Simulation summary

Within DFT (PBE), silver(I) chloride [P6_3mc] (remark: without LO-TO splitting) is found to have a highest zone-center phonon frequency of 192 cm-1. Experimentally, AgCl (Fm-3m) has a highest zone-centre phonon of 119 cm⁻¹ (25 K, far-infrared reflection).

VAl [P-6m2] was studied in PET-OMat-S (machine-learned potential) (remark: without LO-TO splitting), where its highest zone-center phonon frequency equals 356 cm-1.

Within DFT (r2SCAN), Ga4P3As [Amm2] (at 6 GPa) (remark: without LO-TO splitting) is found to have a highest zone-center phonon frequency of 393 cm-1.

ThOs2B2 [Fddd] (+1% biaxial strain in the (010) plane) was studied in DFT (PBEsol) (remark: without LO-TO splitting), where its highest zone-center phonon frequency equals 795 cm-1.

Within PET-MAD-S 1.6 (machine-learned potential), tungsten mononitride [P6_3mc] (-1.2% isotropic strain within the (0001) plane) (remark: without LO-TO splitting) is found to have a highest zone-center phonon frequency of 698 cm-1.

Na2SO [P31m] was studied in MACE-MPA-0 (machine-learned potential) (remark: without LO-TO splitting), where its highest zone-center phonon frequency equals 671 cm-1.

Within AM05, Pb3S2Se [P-3m1] (remark: without LO-TO splitting) is found to have a highest zone-center phonon frequency of 228 cm-1.

TiNb [Cmmm] was studied in DFT (PBE) (remark: without LO-TO splitting), where its highest zone-center phonon frequency equals 172 cm-1.

Within DFT (PBE), cubic Laves phase Be2Ta (external pressure of 12 GPa) (remark: without LO-TO splitting) is found to have a highest zone-center phonon frequency of 685 cm-1.

TiNb4CN4 [C2/m] was studied in PET-OMat-S (machine-learned potential) (remark: without LO-TO splitting), where its highest zone-center phonon frequency equals 706 cm-1.

Ni7AuIn4 [P2/m] was studied in SevenNet-l3i5 (machine-learned potential) (remark: without LO-TO splitting), where its highest zone-center phonon frequency equals 224 cm-1.

α′-CoFe (+2% isotropic strain within the (001) plane) was studied in SevenNet-l3i5 (machine-learned potential) (remark: without LO-TO splitting), where its highest zone-center phonon frequency equals 176 cm-1.

Within DFT (PBEsol), a two-dimensional crystal of ScSbSeTe2 (remark: without LO-TO splitting) is found to have a highest zone-center phonon frequency of 246 cm-1.

Within DFT (LDA), Ca6SnBiN2 [Fm-3m] (remark: without LO-TO splitting) is found to have a highest zone-center phonon frequency of 411 cm-1.

ordered Mg0.5Zn0.5Se [P3m1] (under biaxial strain of +1.6% in the (0001) plane, other dimensions fixed) was studied in PET-OMAD-S+D3(BJ) (machine-learned potential) (remark: without LO-TO splitting), where its highest zone-center phonon frequency equals 290 cm-1.

Within DFT (PBEsol), ordered Mg0.5Zn0.5O [P4/mmm] (under uniaxial strain of +3% in the [110] direction, other dimensions fixed) (remark: without LO-TO splitting) is found to have a highest zone-center phonon frequency of 492 cm-1.

Within PET-MAD-S 1.6 (machine-learned potential), La2Pd2Bi [P4/mbm] (remark: without LO-TO splitting) is found to have a highest zone-center phonon frequency of 147 cm-1.

AgBiO2 [R-3m] (+1% biaxial strain in the (0001) plane) was studied in DFT (PBE) (remark: without LO-TO splitting), where its highest zone-center phonon frequency equals 520 cm-1.

cubic cadmium(II) telluride (+1.2% isotropic strain within the (001) plane) was studied in PET-OMAD-S (machine-learned potential) (remark: without LO-TO splitting), where its highest zone-center phonon frequency equals 143 cm-1. Measurements on unstrained CdTe (F-43m) find a highest zone-centre phonon of 141 cm⁻¹ (Raman scattering).

Within DFT (PBEsol), InAlO3 [P63/mmc] (-0.5% uniaxial strain along [0001]) (remark: without LO-TO splitting) is found to have a highest zone-center phonon frequency of 769 cm-1.

Zr3W3C5 [Cm] was studied in MACE-MPA-0 (machine-learned potential) (remark: without LO-TO splitting), where its highest zone-center phonon frequency equals 677 cm-1.

GeSi2 [I-4m2] was studied in DFT (PBE) (remark: without LO-TO splitting), where its highest zone-center phonon frequency equals 468 cm-1.

rock-salt scandium mononitride (sheared by +3.38% between the [110] and [001] axes) was studied in DFT (r2SCAN) (remark: without LO-TO splitting), where its highest zone-center phonon frequency equals 307 cm-1. Experiment gives ScN (Fm-3m) a highest zone-centre phonon of 340.7 cm⁻¹ (film, spectroscopic ellipsometry).

Cs2IBr [Fm-3m] (+1.6% biaxial strain in the (001) plane) was studied in DFT (LDA) (remark: without LO-TO splitting), where its highest zone-center phonon frequency equals 78 cm-1.

Within PET-OMat-S (machine-learned potential), a two-dimensional crystal of antimony(III) iodide (remark: without LO-TO splitting) is found to have a highest zone-center phonon frequency of 168 cm-1.

AuCu2Pt [F-43m] was studied in SevenNet-l3i5 (machine-learned potential) (remark: without LO-TO splitting), where its highest zone-center phonon frequency equals 145 cm-1.

A sheet of AlS (on the lattice of GaS) was studied in DFT (r2SCAN) (remark: without LO-TO splitting), where its highest zone-center phonon frequency equals 498 cm-1.

Within EAM (force field), PtNi3Cu2Al4 [P3m1] (remark: without LO-TO splitting) is found to have a highest zone-center phonon frequency of 337 cm-1.

Within DFT (LDA), a two-dimensional crystal of germanium monoselenide (uniaxial strain ε_xx = +1.5%, x ∥ shortest lattice vector) (remark: without LO-TO splitting) is found to have a highest zone-center phonon frequency of 239 cm-1.

tiemannite (mercuric selenide) was studied in vdW-DF-cx (remark: without LO-TO splitting), where its highest zone-center phonon frequency equals 120 cm-1. When it is measured, the highest zone-centre phonon is 132 cm⁻¹ (far-infrared reflectivity).

WTa7 [P2/m] was studied in EAM (force field) (remark: without LO-TO splitting), where its highest zone-center phonon frequency equals 177 cm-1.

titanium(IV) sulfide [P-3m1] (+3% isotropic strain within the (0001) plane) was studied in PBE+D3(BJ) (remark: without LO-TO splitting), where its highest zone-center phonon frequency equals 354 cm-1.